Comparing methods with experiment: formation energy

C15 CaAl2 (Fd-3m). Calculations give -0.339 eV/atom with PBE0, -0.332 eV/atom with PBE and -0.341 eV/atom with PBEsol. Experiment gives -100 kJ/mol, or -0.346 eV/atom (formation enthalpy).

PH4I (P4/nmm). Calculations give -0.232 eV/atom with vdW-DF-C09, -0.208 eV/atom with rVV10 and -0.207 eV/atom with r2SCAN+D3(BJ). In the lab it is -70 kJ/mol, or -0.121 eV/atom (formation enthalpy, 298 K, relative to white phosphorus) and -69.87 kJ/mol, or -0.1207 eV/atom (formation enthalpy, 298 K).

ScBr3 (R-3). Calculations give -1.965 eV/atom with r2SCAN+D4, -2.029 eV/atom with rVV10 and -2.18 eV/atom with r2SCAN+D3(BJ). In the lab it is -170 kcal/mol, or -1.843 eV/atom (formation enthalpy, 298 K), -743.1 kJ/mol, or -1.925 eV/atom (formation enthalpy, 298 K), -179.4 kcal/mol, or -1.945 eV/atom (formation enthalpy, 298 K) and -749 kJ/mol, or -1.94 eV/atom (formation enthalpy, 298 K).

cotunnite-type SnCl2. Calculations give -1.188 eV/atom with r2SCAN+rVV10 and -1.143 eV/atom with r²SCAN. In the lab it is -325.1 kJ/mol, or -1.123 eV/atom (formation enthalpy, 298 K, tabulated standard enthalpy of formation).

TiO2-OI (Pbca). Calculations give -3.123 eV/atom with HSE06, -3.27 eV/atom with r²SCAN and -3.214 eV/atom with r2SCAN+U. Experiment gives -941.8 kJ/mol, or -3.254 eV/atom (formation enthalpy, brookite, 298 K).

TlSCN (Pbcm). Calculations give -0.007 eV/atom with r²SCAN, -0.063 eV/atom with PET-MAD-S 1.6 (machine-learned potential) and 0.099 eV/atom with PBEsol. Experiment gives 6.8 kcal/mol, or 0.0737 eV/atom (formation enthalpy, single crystal, 298 K) and 28 kJ/mol, or 0.0726 eV/atom (formation enthalpy, 298 K).

pyrochlore Sm2Zr2O7. Calculations give -3.775 eV/atom with r²SCAN, -3.813 eV/atom with r2SCANh and -3.622 eV/atom with HSE06. In the lab it is -973 kcal/mol, or -3.84 eV/atom (formation enthalpy, 298 K) and -4130 kJ/mol, or -3.8917 eV/atom (formation enthalpy, 298 K).

NaCl-type NaI. Calculations give -1.41 eV/atom with HSE06, -1.28 eV/atom with PBE and -1.425 eV/atom with PBE0. Measurements give -287.9 kJ/mol, or -1.492 eV/atom (formation enthalpy, rock salt (B1), 298 K).